compound; space group; system; experiment; theory; remark; atomic volume [Å^3/atom]
Rb₂K₂OBr₂; I4/mmm, no. 139; -; -; BLYP+D3; -; 36.1
Ag₂HgZrTe₄; I4̄2m, no. 121; -; -; r2SCAN; -; 34.0
CdCN2; R-3m; -0.75% uniaxial strain along [11-20]; unstrained CdCN2 (R-3m): volume 13.10 Å³/atom (diffraction); optB86b-vdW; -; 13.3
BaRh₂GaAs; I4mm, no. 107; +1% biaxial strain in the (100) plane; -; SevenNet-0 (machine-learned potential); -; 21.7
ordered Rb₀.₅Na₀.₅Br; P4/nmm, no. 129; -; -; PBEsol; -; 36.2
γ-TeO₂; -; -; volume 15.23 Å³/atom (diffraction); LDA; doubtful: it relaxed to a cell whose proportions differ from the given one's by over 8%; 13.8
Ni₂In₃; P3̄m1, no. 164; -0.8% uniaxial strain along [11-20]; unstrained Ni2In3 (P-3m1): volume 17.65 Å³/atom (diffraction); r2SCAN+rVV10; -; 17.3
Li₂CaGeSe₂S₂; Fmm2, no. 42; -; -; PET-OMAD-S (machine-learned potential); -; 20.5